{"formula": "ScYCe2O6", "sg": "P3m1", "xc": "DFT-PBEsol", "highest spin magnetic moment among all atomic sites [Bohr magnetons]": 0.889}
{"formula": "Tl3GeF7", "sg": "P4/mbm", "case": "biaxially strained by +0.8% in the (001) plane", "xc": "PET-MAD-S 1.6 (machine-learned potential)", "energy relative to the unstrained structure [meV atom⁻¹]": 0.264, "half-trace of the in-plane stress tensor (compression negative) [GPa]": 0.311}
{"formula": "ZnBa2N2", "sg": "I4/mmm", "xc": "DFT-PBE", "cell volume per atom [A^3/atom]": 22.9, "measured": "volume = 22.51 Å³/atom (diffraction)"}
{"formula": "ZrSi3C2Ge2", "sg": "P3m1", "xc": "DFT-PBEsol", "cell volume per atom [A^3/atom]": 14.7}
{"formula": "ScSbSe3", "sg": "Pnma", "xc": "PET-OMat-S+D3(BJ) (machine-learned potential)", "lowest q = 0 optical phonon frequency ν_opt (minus sign if imaginary) [cm⁻¹]": 35.03}
{"formula": "beta-K2CO3", "sg": "C2/c", "xc": "DFT-r2SCAN", "lattice constant a [angstrom]": 5.597, "unit-cell parameter b [angstrom]": 10.05, "unit-cell parameter c [angstrom]": 6.740, "ρ [g/cc]": 2.466, "mean nearest-neighbour distance [angstrom]": 1.774, "conventional-cell β [°]": 101.0, "measured": "K2CO3 (monoclinic, P21/c): density = 2.43 g/cm³ (given as specific gravity)"}
{"formula": "AlCu3Pd3Fe", "sg": "P-4m2", "xc": "EAM (force field)", "remark": "without LO-TO splitting", "highest Γ-point phonon frequency [cm⁻¹]": 278}
{"formula": "Au3Ag3Sb2", "sg": "R3m", "case": "pressure: 16 GPa", "xc": "DFT-PBEsol", "lattice constant a [angstrom]": 4.586, "unit-cell parameter c [angstrom]": 22.46, "ρ [g/cc]": 14.10, "mean nearest-neighbour distance [angstrom]": 2.794, "shortest Ag nearest-neighbour distance [angstrom]": 2.778, "longest Ag–X distance (X = first-shell neighbor) [angstrom]": 3.244}
{"formula": "ZrCeBa2O6", "sg": "P4/mmm", "case": "+1.2% [110] uniaxial strain", "xc": "DFT-PBEsol", "cell volume per atom [A^3/atom]": 16.1}
{"formula": "Au2GeS3", "sg": "Cc", "xc": "SevenNet-0 (machine-learned potential)", "remark": "doubtful: it relaxed to a cell whose proportions differ from the given one's by over 8%; without LO-TO splitting", "highest Γ-point phonon frequency [cm⁻¹]": 325}
{"formula": "MoTaZr2Si4", "sg": "Pmm2", "case": "at the lattice parameters of Ti2TaMoSi4", "xc": "DFT-r2SCAN", "remark": "doubtful: it relaxed to a cell whose proportions differ from the given one's by over 8%", "computed band gap [eV]": 0.00}
{"formula": "ZnPt2Se3", "sg": "P-3m1", "xc": "PET-OMat-S (machine-learned potential)", "cell volume per atom [A^3/atom]": 20.2}
{"formula": "RuCoAl", "sg": "I4mm", "xc": "DFT (LDA)", "DOS within ~0.2 eV of EF [states/eV per atom]": 1.056, "average Fermi velocity [10⁵ m/s]": 2.333, "spin polarisation in the vicinity of the Fermi level [%]": -4.26, "highest spin magnetic moment among all atomic sites [Bohr magnetons]": 1.276}
{"formula": "Cu3Pd3CoMn", "sg": "P-4m2", "xc": "DFT-r2SCAN", "DOS within ~0.2 eV of EF [states/eV per atom]": 1.035, "spin polarisation in the vicinity of the Fermi level [%]": -71.46, "highest spin magnetic moment among all atomic sites [Bohr magnetons]": 4.116}
{"formula": "Al2Ga2SbAs3", "sg": "R3m", "case": "biaxially strained by +4.5% in the (11-20) plane", "xc": "DFT-PBEsol", "lattice constant a [angstrom]": 8.426, "unit-cell parameter c [angstrom]": 20.96, "ρ [g/cc]": 4.321, "mean nearest-neighbour distance [angstrom]": 2.524, "shortest Ga nearest-neighbour distance [angstrom]": 2.507, "longest Ga–X distance (X = first-shell neighbor) [angstrom]": 2.673}
{"formula": "Al3In2As5", "sg": "R3m", "case": "biaxially strained by +3% in the (0001) plane", "xc": "GFN1-xTB (tight binding)", "cell volume per atom [A^3/atom]": 24.3}
{"formula": "D022 Ga3Ta", "xc": "DFT-PBEsol", "remark": "doubtful", "intraband plasma frequency ωp (isotropic average) [eV]": 2.638, "in-plane Drude plasma frequency [eV]": 2.635}
{"formula": "zinc blende gallium mononitride", "case": "pressure: 1.5 GPa", "xc": "HSEsol", "computed min. direct gap [eV]": 2.661, "measured": "GaN (cubic, F-43m) at ambient pressure: band gap = 3.3 eV"}
{"formula": "Ga3Sc2YN6", "sg": "C2/m", "xc": "MS2", "remark": "doubtful: it includes the strain energy of another functional's geometry", "ΔEf [eV/atom]": -0.89}
{"formula": "GaIn3S6", "sg": "R3", "xc": "DFT-PBE", "lattice constant a [angstrom]": 6.552, "unit-cell parameter c [angstrom]": 17.61, "ρ [g/cc]": 4.617, "mean nearest-neighbour distance [angstrom]": 2.525, "shortest Ga nearest-neighbour distance [angstrom]": 2.449, "longest Ga–X distance (X = first-shell neighbor) [angstrom]": 2.584}
{"formula": "PdAuMg6", "sg": "P4/mmm", "xc": "PET-OMat-S (machine-learned potential)", "remark": "without LO-TO splitting", "highest Γ-point phonon frequency [cm⁻¹]": 302}
{"formula": "NiCoMn8O10", "sg": "P1", "xc": "PBE+U", "ΔEf [eV/atom]": -1.78}
{"formula": "CrPtO2", "sg": "C2/m", "case": "+3.6% [001] uniaxial strain", "xc": "MACE-MPA-0 (machine-learned potential)", "remark": "doubtful: it relaxed to a cell whose proportions differ from the given one's by over 8%", "cell volume per atom [A^3/atom]": 12.0}
{"formula": "NbTa2N3", "sg": "P-62m", "case": "biaxially strained by -0.5% in the (0001) plane", "xc": "DFT-PBE", "lattice constant a [angstrom]": 5.088, "unit-cell parameter c [angstrom]": 5.793, "ρ [g/cc]": 12.70, "mean nearest-neighbour distance [angstrom]": 2.226, "shortest Ta nearest-neighbour distance [angstrom]": 2.223, "longest Ta–X distance (X = first-shell neighbor) [angstrom]": 2.232}
{"formula": "MoTiN", "sg": "F222", "xc": "optB86b-vdW", "remark": "doubtful: it includes the strain energy of another functional's geometry", "total energy with respect to the Imma-ordered phase [meV atom⁻¹]": 8.412}
{"formula": "Pt3Li", "sg": "Pm-3m", "xc": "PW91", "bulk modulus K [GPa]": 184}
{"formula": "Be12Ta", "sg": "I4/mmm", "xc": "SevenNet-0 (machine-learned potential)", "ΔEf [eV/atom]": -0.15}
{"formula": "B4 zinc monoxide", "xc": "DFT (LDA)", "cell volume per atom [A^3/atom]": 11.3, "measured": "volume = 11.80 Å³/atom (diffraction)"}
{"formula": "Ru2SrBaO6", "sg": "P4/mmm", "case": "biaxially strained by -1.5% in the (001) plane", "xc": "DFT-PBE", "strain perpendicular to the (001) plane [%]": 0.929}
{"formula": "stannic sulfide (SnS2)", "sg": "I-42d", "xc": "DFT-HSE06", "computed band gap [eV]": 2.66, "measured": "SnS2 (CdI2 type, P-3m1): band gap = 2.21 eV (indirect, optical absorption)"}
{"formula": "AlCu2Ni", "sg": "F-43m", "xc": "DFT-PBEsol", "computed band gap [eV]": 0.00}
{"formula": "tin(II) oxide (SnO)", "case": "sheet, uniaxial ε = +2% along the shortest lattice translation", "xc": "DFT-PBE", "IP [eV]": 5.24}